DFT results

L12 HfIr3 by PBEsol -> average volume per atom 15.1 Å^3/atom; vs lab value: volume = 15.13 Å³/atom (diffraction)
monoclinic Ti2Pt2CoCu3 (Pm, monoclinic) by PBEsol -> average volume per atom 13.0 Å^3/atom
orthorhombic Zr2NiPdBi2 (Pmm2, orthorhombic) by rev-vdW-DF2 -> average volume per atom 23.2 Å^3/atom
tetragonal LaYMg2Cd4 (P4/mmm, tetragonal) by GAM -> average volume per atom 25.6 Å^3/atom
triclinic CoPt3Cu4 (P-1, triclinic) by PET-OMat-S (machine-learned potential) -> average volume per atom 13.4 Å^3/atom
NbPtCu (P-6m2) by MACE-MPA-0 (machine-learned potential) -> average volume per atom 15.2 Å^3/atom
tetragonal Nd2Fe2O3Se2 (I4/mmm, tetragonal) by PBEsol -> average volume per atom 15.5 Å^3/atom
Al4N2PAs (Cm) by r2SCAN -> average volume per atom 15.4 Å^3/atom
triclinic Lu5SbTeO12 (P1, triclinic) by rev-vdW-DF2 -> average volume per atom 13.2 Å^3/atom
rhombohedral IrPt2AgO6 (R3, rhombohedral) by PBEsol -> average volume per atom 11.7 Å^3/atom
LaAl3O6 (C2/c) by HSE06 -> average volume per atom 13.1 Å^3/atom
orthorhombic SrCrMn2F8 (Cmmm, orthorhombic) by r2SCAN (remark: not the ground state) -> average volume per atom 14.6 Å^3/atom
CuAu-type NiPt by EAM (force field) -> average volume per atom 12.6 Å^3/atom
hexagonal MgNi6P4 (P-6m2, hexagonal) by MACE-MPA-0 (machine-learned potential) -> average volume per atom 11.9 Å^3/atom
monoclinic ordered Cd0.2Hg0.8Se0.3S0.1Te0.6 (Pm, monoclinic) by Stillinger-Weber (force field) -> average volume per atom 31.1 Å^3/atom
monoclinic La4Co2ZnCd2 (Pm, monoclinic) by PBEsol -> average volume per atom 23.6 Å^3/atom
monoclinic Au6Ag2In (C2/m, monoclinic) by r2SCAN -> average volume per atom 17.9 Å^3/atom
monoclinic Si2Se (P21/m, monoclinic) by LDA -> average volume per atom 21.8 Å^3/atom
triclinic Sb6Se4S2Te3 (P-1, triclinic) by r2SCAN+D3(BJ) -> average volume per atom 28.3 Å^3/atom
LaScO3 (R3c) by MACE-MPA-0 (machine-learned potential) -> average volume per atom 13.6 Å^3/atom; vs lab value: LaScO3 (Pnma): volume = 13.31 Å³/atom (diffraction)
orthorhombic AgCuF3 (Pnma, orthorhombic) by PBEsol -> average volume per atom 12.1 Å^3/atom
triclinic Ba2MnCrP4O14 (P1, triclinic) by SevenNet-0 (machine-learned potential) -> average volume per atom 13.9 Å^3/atom
tetragonal Ti5TaCo4 (P4/mmm, tetragonal) by EAM (force field) -> average volume per atom 14.9 Å^3/atom
monoclinic Na3LaAs2 (C2/m, monoclinic) by PBEsol -> average volume per atom 23.6 Å^3/atom
orthorhombic Ca2CdPAs (Cmc21, orthorhombic) by r2SCAN -> average volume per atom 24.8 Å^3/atom
orthorhombic NiCu5Al6 (Cmmm, orthorhombic) by PBEsol -> average volume per atom 12.7 Å^3/atom
tetragonal Ti3Ir2Pd (P4/mmm, tetragonal) by PBEsol -> average volume per atom 14.8 Å^3/atom
WMo4Al (P-1) by PBEsol -> average volume per atom 15.2 Å^3/atom
ZrMnP (Pnma) by PET-OMat-S (machine-learned potential) -> average volume per atom 14.7 Å^3/atom
rhombohedral CaGe2P2 (R-3m, rhombohedral) by rVV10 -> average volume per atom 21.9 Å^3/atom
tetragonal KNa2VSe4 (I-42m, tetragonal) by PET-OMAD-S (machine-learned potential) -> average volume per atom 28.7 Å^3/atom
tetragonal TlS (I4/mcm) by r2SCAN -> average volume per atom 26.7 Å^3/atom; vs lab value: volume = 25.76 Å³/atom (diffraction)